| formula | space group | case | method | remark | result | experiment |
|---|---|---|---|---|---|---|
| V2MnFe | P4/mmm | - | PBEsol | - | calculated band-gap energy 0.00 eV | - |
| B2 TiRu | Pm-3m | +3% uniaxial strain along [001] | SevenNet-l3i5 (machine-learned potential) | without LO-TO splitting | top zone-centre optical mode 149 cm⁻¹ | - |
| MgSbF5 | P2_1/c, No. 14 | biaxial ε_∥ = -0.8%, (010) plane | PET-MAD-S 1.6 (machine-learned potential) | - | average volume per atom 13.5 Å³/atom | - |
| calcium lead tin oxide CaPbSn2O6 | P4/mmm, No. 123 | - | PBE | - | average volume per atom 13.7 Å³/atom | - |
| Cu2SbBr | P3m1, No. 156 | - | PBEsol | - | near-Fermi-level density of states (DOS, window half-width ≈ 0.2 eV) 0.233 states/eV per atom | - |
| La3TiAl2O9 | Cmmm | +1.6% biaxial strain in the (001) plane, other dimensions held | r²SCAN | - | avg. NN distance r_NN 2.062 Å; minimum first-shell distance around Ti 1.932 Å; maximum first-shell Ti–neighbour separation r_max 2.024 Å | - |
| LiCu2 intermetallic | P-3m1, No. 164 | with the lattice vectors of LiAg2 | PBEsol | - | near-Fermi-level density of states (DOS, window half-width ≈ 0.2 eV) 0.358 states/eV per atom; average Fermi velocity 8.761 10⁵ m/s | - |
| IrPtS2Te2 | Cm, No. 8 | biaxial ε_∥ = +0.75%, (001) plane | PBE+D3(BJ) | - | near-Fermi-level density of states (DOS, window half-width ≈ 0.2 eV) 0.288 states/eV per atom; ΔE vs. the undeformed cell 0.837 meV per atom; ⟨σ_∥⟩ (tension positive) 0.900 GPa | - |
| t-hafnia | - | biaxial ε_∥ = -1%, (001) plane | PET-OMat-S (machine-learned potential) | - | average volume per atom 11.1 Å³/atom | unstrained HfO2 (P21/c): volume 11.53 Å³/atom (diffraction) |
| scandium indium aluminum nitride ScInAl2N4 | P4/mmm, No. 123 | - | PBE | doubtful | electron effective mass m* 0.29 mₑ | - |
| orthorhombic tridymite (silicon dioxide) | C222_1, No. 20 | +1.6% axial strain along [100] at fixed cross-section | PBE | - | ΔE vs. the undeformed cell 0.838 meV per atom; σ_uniaxial (tensile > 0) 1.057 GPa | - |
| ZrSi2N4 | R3m | - | PBEsol | - | static dielectric constant 30.0 | - |
| IrPdNi2Si4 | Pm | -2% biaxial strain in the (010) plane | PBEsol | - | average volume per atom 13.0 Å³/atom | - |
| SrGaSO2 | P4/mmm, No. 123 | - | r²SCAN | - | near-Fermi-level density of states (DOS, window half-width ≈ 0.2 eV) 0.935 states/eV per atom | - |
| HfZrS2Se2 | Cm | +2.25% uniaxial strain along [001] | GW (G0W0 from PBE) | - | calculated band-gap energy 1.21 eV | - |
| Ga2AlPAs2 | P3m1 | +1% biaxial strain in the (0001) plane | HSE06@PBE | - | calculated minimum vertical band gap 1.388 eV | - |